Simulation summary

GGA-PBEsol predicts that hexagonal close-packed Al (remark: without LO-TO splitting) has a maximum zone-center phonon frequency (no LO-TO splitting) of 319 1/cm.

r²SCAN gives WC-type WN a Debye temperature from elastic wave velocities of 523.2 K.

In the lab, unstrained Al2Te3 (phase not stated) shows a band gap of 2.5 eV. HSE06@PBE gives aluminum telluride (Al2Te3) (R3) (strained +3% in shear between [1-100] and [0001]) a computed band gap of 1.3 eV.

PET-MAD-S 1.6 (machine-learned potential) gives mercury zinc sulfide (Hg4ZnS5) (R3m) a cell volume per atom of 25 A^3/atom.

r²SCAN gives Ba2CuS3 (P-6) a formation energy from the elements of -1.3 eV atom⁻¹.

GGA-PBEsol predicts that In7P5As2 (R3m) (under uniaxial strain of +2.4% in the [0001] direction) has a unit-cell edge length a of 4.177 Å, a c of 73.74 Å, a mass density of 4.955 g/cc, a mean distance to the closest neighbouring atom of 2.576 Å, a shortest P nearest-neighbour distance of 2.566 Å and a first-shell P bond distance (max.) of 2.579 Å.

r2SCAN+rVV10 predicts that titanium molybdenum nickel silicide (TiMo2NiSi4) (Pm) (uniaxial [100] strain of -3%, laterally clamped) has a mean density of states in a window of roughly ±0.2 eV centred on EF of 0.442 states/eV per atom.

MACE-MPA-0 (machine-learned potential) gives manganese ruthenium arsenide (MnRuAs) (P-62m) (ε_biax = -1% in the (0001) plane) a strain energy of 2.064 meV atom⁻¹ and an average in-plane stress (tensile positive) of -2.286 GPa.

CHGNet 0.3.0 (machine-learned potential) gives strontium calcium titanium oxide (SrCaTi2O6) (I-42m) (under uniaxial strain of -1% in the [110] direction) a cell volume per atom of 12 A^3/atom.

Experiment gives InAs (F-43m) a volume of 27.79 Å³/atom (diffraction). DFT-LDA predicts that rock-salt InAs (Fm-3m) has a cell volume per atom of 22 A^3/atom.

PET-OMAD-S (machine-learned potential) gives ZrMoO4 (P21) a cell volume per atom of 11 A^3/atom.

GGA-PBE predicts that tin zirconium titanium oxide (Sn2ZrTiO6) (Pmm2) has a unit-cell edge length a of 3.955 Å, a lattice constant b of 7.841 Å, a c of 4.661 Å, a mass density of 5.428 g/cc, a mean distance to the closest neighbouring atom of 2.004 Å and a shortest Ti nearest-neighbour distance of 1.717 Å.